Computed values

[PBEsol] cubic MgCdAl4O8 (F-43m): volume = 10.1 A^3/atom
[MACE-MPA-0 (machine-learned potential)] tetragonal ZrTa7C8 (I4/mmm), +2.4% biaxial strain in the (001) plane: volume = 11.8 A^3/atom
[PBE] orthorhombic Al4P3Sb (Amm2): minimum optical phonon frequency ω_min at the Γ point (imaginary modes negative) = 62.01 1/cm
[PBEsol] 6H-SiC (P63mc), +2.4% biaxial strain in the (11-20) plane, other dimensions held: calculated energy band gap = 1.72 eV [measured: unstrained SiC (6H, P63mc): band gap 3.0 eV (300 K)]
[BLYP] IrPd2Au3 (C2/m), -2.4% biaxial strain in the (100) plane: volume = 17.5 A^3/atom
[SevenNet-l3i5 (machine-learned potential)] rutile SnO2, +2.4% biaxial strain in the (110) plane: energy relative to the unstrained structure = 19.09 meV/atom, average of the two in-plane principal stresses (tension taken as positive) = 9.619 GPa
[PET-OMat-S (machine-learned potential)] rocksalt SnSe, +2.4% biaxial strain in the (110) plane, other dimensions held: energy relative to the unstrained structure = 10.25 meV/atom, average of the two in-plane principal stresses (tension taken as positive) = 2.315 GPa
[PBEsol] trigonal MoSiC2 (P3m1) (remark: doubtful: the average over energy may be far from the value at the Fermi level itself, and can even change the other way): electronic density of states near the Fermi level (within about 0.2 eV) = 0.305 states/eV per atom
[GFN1-xTB (tight binding)] trigonal Ga2AlPAs2 (P3m1), -1.2% uniaxial strain along [0001]: energy relative to the unstrained structure = 0.871 meV/atom, uniaxial tensile stress (negative in compression) = -1.138 GPa
[r²SCAN] tetragonal La2ScAlO6 (I4/m), at 4 GPa: average electron effective mass = 0.66 m0
[PBE] tetragonal Ga3PAs2 (I-4m2): K0 = 66 GPa
[PBEsol] rocksalt LaTe (Fm-3m): electronic density of states near the Fermi level (within about 0.2 eV) = 0.657 states/eV per atom, ⟨vF⟩ = 6.828 10⁵ m/s, GH = 22.95 GPa, Hill-averaged Young's modulus = 61.40 GPa, elastic constant C11 = 162.2 GPa, elastic constant C12 = 13.34 GPa
[PBEsol] ZrSSe, 2D slab, +2% biaxial strain in its plane (remark: without LO-TO splitting): highest Γ-point phonon frequency = 306 1/cm
[SevenNet-0 (machine-learned potential)] monoclinic Al4P3As (Cm): GH = 34.28 GPa, Hill-averaged Young's modulus = 90.78 GPa
[PBE+D3] orthorhombic As: volume = 23.4 A^3/atom [measured: volume 22.13 Å³/atom (diffraction)]
[PBEsol] monoclinic Pt4Ni4Ge3Si5 (Pm), +3.6% uniaxial strain along [010], other dimensions held: avg. NN distance rNN = 2.372 Å, minimum distance from Ni to its nearest neighbors = 2.310 Å, maximum first-shell Ni–neighbour separation r_max = 2.919 Å
[Tersoff (force field)] trigonal Ge5Si (P3m1), +2% biaxial strain in the (0001) plane: energy relative to the unstrained structure = 10.05 meV/atom, average of the two in-plane principal stresses (tension taken as positive) = 3.522 GPa
[MACE-MPA-0 (machine-learned potential)] rhombohedral La2FeAlO6 (R-3), +1% biaxial strain in the (0001) plane: energy relative to the unstrained structure = 2.551 meV/atom, average of the two in-plane principal stresses (tension taken as positive) = 3.415 GPa
[optB88-vdW] ZrTiN2I2 (Pmm2), -1.6% uniaxial strain along [100]: volume = 22.8 A^3/atom
[SevenNet-0 (machine-learned potential)] Ge2SSe3 (C2), -1% biaxial strain in the (100) plane: volume = 28.1 A^3/atom
[SevenNet-l3i5 (machine-learned potential)] spinel ZnIn2O4 (Fd-3m): K0 = 141 GPa
[PBE] tetragonal RuNi2Si6 (I4/mmm): volume = 14.0 A^3/atom
[r2SCAN+rVV10] CsCl-type LaCd (Pm-3m): K0 = 47 GPa
[r²SCAN] hexagonal MoRu3 (P-6m2): electronic density of states near the Fermi level (within about 0.2 eV) = 0.935 states/eV per atom, ⟨vF⟩ = 4.849 10⁵ m/s
[rSCAN] cubic SnSi7 (P-43m), on the lattice of Si7Ge: calculated lowest direct bandgap = 0.270 eV
[PBE] B2 AlNi (Pm-3m): electronic density of states near the Fermi level (within about 0.2 eV) = 0.425 states/eV per atom
[LDA] fluorite-type NbH2 (Fm-3m): elastic constant C44 = 91.89 GPa, Poisson's ratio (Hill) = 0.317, longitudinal wave speed cL in a polycrystal = 6.698 km/s, transverse elastic wave velocity in the polycrystal = 3.470 km/s, elastic-constant Debye temperature TD = 589.2 K
[r²SCAN] orthorhombic W3MoO12 (Pmm2), -0.8% biaxial strain in the (001) plane: energy relative to the unstrained structure = 2.407 meV/atom, average of the two in-plane principal stresses (tension taken as positive) = -3.410 GPa
[optB88-vdW] monoclinic Ga2In2AsSb3 (Pm): volume = 31.3 A^3/atom
[MACE-MPA-0+D3(BJ) (machine-learned potential)] La2YLuO6 (Pm), -3% uniaxial strain along [001]: volume = 14.8 A^3/atom
[r²SCAN] orthorhombic Ta2Zr3CN4 (Amm2) (remark: doubtful: it includes the strain energy of another functional's geometry): E_f = -1.19 eV per atom
[optB88-vdW] HfSn3S8 (Cmmm), at 1.5 GPa: volume = 23.4 A^3/atom